Calculated properties

According to HSE, B5P2As2Sb (space group R3m) has a calculated band gap of 1.0 eV.
At the GW (G0W0@r2SCAN) level, rhombohedral magnesium metasilicate (MgSiO$_3$) (space group R32) (at 2 GPa) shows a calculated band gap of 8.4 eV. Experimentally, MgSiO3 (enstatite, Pbca) at ambient pressure has a band gap of 8.8 eV (300 K, normal-incidence specular reflectance).
According to TASK, K2NiF4-type potassium tetrafluorozincate has a calculated band gap of 7.2 eV.
According to HSE, Nb2VZn (space group P4/mmm) has a calculated band gap of 0.0 eV.
According to RS-DDH, orthorhombic rubidium hydrosulfide (RbHS) (space group Cmcm) ((001) plane strained biaxially by +2%) has a calculated band gap of 5.7 eV.
At the BLYP level, monoclinic HfO$_8$Si$_2$Sn (space group P2/m) (lattice fixed to that of SnGeSi$_2$O$_8$) shows a calculated band gap of 2.2 eV.
According to DFT-LDA, monoclinic scandium(III) selenide (Sc$_2$Se$_3$) (space group C2/m) has a calculated band gap of 0.5 eV. In the lab, Sc2Se3 (Fddd) shows a band gap of 2.13 eV.
According to GGA-PBEsol, ScRhAu2 (space group P4/mmm) (+3% uniaxial strain along [110]) has a calculated band gap of 0.0 eV.
At the GGA-PBEsol level, orthorhombic Al$_3$Hf$_2$Ir$_3$Mg$_3$Ti (space group Imm2) ((001) plane strained biaxially by +0.75%) shows a calculated band gap of 1.0 eV.
According to HSE, triclinic Cd$_4$Hg$_2$S$_4$SeTe (space group P1) has a calculated band gap of 1.1 eV.
At the PBEsol+SOC level, CaIrCuZn (space group R3m) shows a calculated band gap of 0.0 eV.
According to B3LYP, monoclinic AgAuC$_6$CuNa$_3$ (space group Cm) has a calculated band gap of 2.7 eV.
According to r2SCAN+SOC, orthorhombic AuZn$_4$ (space group Immm) (lattice fixed to that of AuAg$_4$) has a calculated band gap of 0.0 eV.
According to r2SCAN+D3(BJ), hexagonal strontium disilicide (SrSi$_2$) (space group P6$_3$mc) has a calculated band gap of 0.0 eV. As measured, SrSi2 (P4132) has a band gap of 0.04 eV (infrared optical conductivity).
At the HSE level, orthorhombic Cu$_3$PtRh$_2$ (space group Amm2) (under +6.75% shear between [100] and [010]) shows a calculated band gap of 0.0 eV.
According to GAM, zinc selenide (ZnSe) (uniaxial [111] strain of -1.5%) has a calculated band gap of 1.2 eV. In the lab, unstrained ZnSe (zincblende, F-43m) shows a band gap of 2.67 eV.